Formula, Symmetry, System, Functional, Remark, Result, expt.
CoTe, "P4/nmm, No. 129", -, rVV10, -, calculated energy band gap 0.0 eV, -
AuZn₂Ag, "P4/mmm, No. 123", -, DFT-HSE06, doubtful: it includes the strain energy of another functional's geometry, ΔH_f -0.2 eV per atom, -
MnInSi, "Pnma, No. 62", same cell size and shape as MnAlSi, HSEsol, -, calculated energy band gap 1.6 eV, -
Rh₂Ag, "P3̄m1, No. 164", same cell size and shape as Rh₂Pd, DFT-PBEsol, -, average nearest-neighbor distance ⟨d_NN⟩ 2.619 Å; avg. NN distance at the Ag site (12 neighbors) 2.723 Å, -
Cd3Hg5Se4Te4, R3m, -, DFT-r2SCAN, -, theoretical density 6.943 g/cm3; average nearest-neighbor distance ⟨d_NN⟩ 2.723 Å; unit-cell edge length a 4.512 Å; c-axis length 88.19 Å; avg. NN distance at the Hg site (4 neighbors) 2.764 Å, -
Ge₆SSeTe₄, "P3̄m1, No. 164", -, revTPSS, -, V/N 24 A^3/atom, -
MgSn₂ZnTe₄, "Pmm2, No. 25", -, B3LYP, -, calculated lowest direct band-gap energy E_dir 1.286 eV, -
Co₂PdGeSi₂, "P4/mmm, No. 123", -, optB86b-vdW, -, magnetic moment 0.2 Bohr magnetons per atom, -
GaAlPAs, "Pmm2, No. 25", +2.25% (100) biaxial strain, DFT-PBEsol, without LO-TO splitting, highest phonon wavenumber at q = 0 (without LO–TO splitting) 394 cm⁻¹, -
BaMoF₆, "R3̄, No. 148", -, DFT (LDA), doubtful: it includes the strain energy of another functional's geometry, ΔH_f -3.1 eV per atom, -
LiTePSe, "R3m, No. 160", -, DFT-HSE06, -, electron effective mass m* 0.07 mₑ, -
Y₂BiO₂, "I4/mmm, No. 139", -, DFT-r2SCAN, -, ΔH_f -3.0 eV per atom, -
CdSn3O4, P4mm, -, DFT-HSE06, -, calculated energy band gap 0.0 eV, -
CBr₃F₃Si, "C2/m, No. 12", same cell size and shape as CCl₃F₃Si, r2SCAN+SOC, -, electron effective mass m* 1.37 mₑ, -
RbClF, "I4/mmm, No. 139", -, TM, doubtful, hole eff. mass (directional harmonic avg.) 3.667 mₑ, -
Ag₃ClI₂, "Imm2, No. 44", -, DFT-HSE06, -, theoretical density 5.121 g/cm3; average nearest-neighbor distance ⟨d_NN⟩ 2.716 Å; unit-cell edge length a 4.568 Å; b-axis lattice constant 13.69 Å; c-axis length 6.356 Å; average distance from the Ag site to the atoms in its nearest-neighbour shell 2.661 Å, -
Zr₃TiO₈, "P4̄3m, No. 215", +1.2% (001) biaxial strain, DFT-PBEsol, -, calculated lowest direct band-gap energy E_dir 3.368 eV, -
Sc₃ZrPt₂, "P4/mmm, No. 123", -, MACE-MPA-0 (machine-learned potential), without LO-TO splitting, highest phonon wavenumber at q = 0 (without LO–TO splitting) 232 cm⁻¹, -
HfZrTi₂Se₈, -, "2D sheet, in-plane uniaxial ε = +1%, ⊥ shortest lattice translation", DFT (LDA), doubtful, work function Φ 5.6 eV, -
In₅GaAlP₇, "R3m, No. 160", -, DFT-HSE06, doubtful: it includes the strain energy of another functional's geometry, ΔH_f -0.4 eV per atom, -
MoO₃, "P6/mmm, No. 191", -, DFT-PBEsol, -, V/N 11 A^3/atom, "MoO3 (Pnma): volume 12.68 Å³/atom (293 K, diffraction)"
Hg₂Pb₂SSe₃, "P3m1, No. 156", -, MACE-MPA-0 (machine-learned potential), -, V/N 35 A^3/atom, -
hexagonal SrNiO3, P63/mmc, +1.6% biaxial strain in the (11-20) plane, AM05, -, V/N 12 A^3/atom, -
BeZn3Te3S, R3m, -, PET-OMAD-S (machine-learned potential), -, lowest optical-branch frequency at the BZ center (negative for an imaginary mode) 55.93 cm⁻¹, -
In2Te, Fmm2, -, rev-vdW-DF2, -, electronic density of states near the Fermi level (within about 0.2 eV) 0.301 states/eV per atom; average band velocity magnitude at E_F 6.705 10⁵ m/s, -
Ag₄CuCl₅, "R3m, No. 160", "biaxially strained by +2.4% in the (0001) plane, cell otherwise fixed", DFT-HSE06, -, calculated energy band gap 2.1 eV, -
USbS, "P4/nmm, No. 129", -, DFT-HSE06, -, calculated energy band gap 0.0 eV, -
In₄PAs₂Sb, "I4̄, No. 82", -, DFT-r2SCAN, -, unit-cell edge length a 6.169 Å; c-axis length 12.32 Å; theoretical density 5.394 g/cm3; average nearest-neighbor distance ⟨d_NN⟩ 2.631 Å, -
Zr₄GeC₂Se, "P6̄m2, No. 187", -, DFT-r2SCAN, -, V/N 17 A^3/atom, -
InScB₂N₄, "I4̄2m, No. 121", same cell size and shape as InGaB₂N₄, DFT-HSE06, -, average nearest-neighbor distance ⟨d_NN⟩ 1.733 Å; avg. NN distance at the Sc site (4 neighbors) 1.995 Å, -
WMoP₂Sb₂, "Cm, No. 8", -, DFT-r2SCAN, -, electronic density of states near the Fermi level (within about 0.2 eV) 0.188 states/eV per atom, -
K2CP2, I4/mmm, -, DFT-r2SCAN, -, V/N 38 A^3/atom, -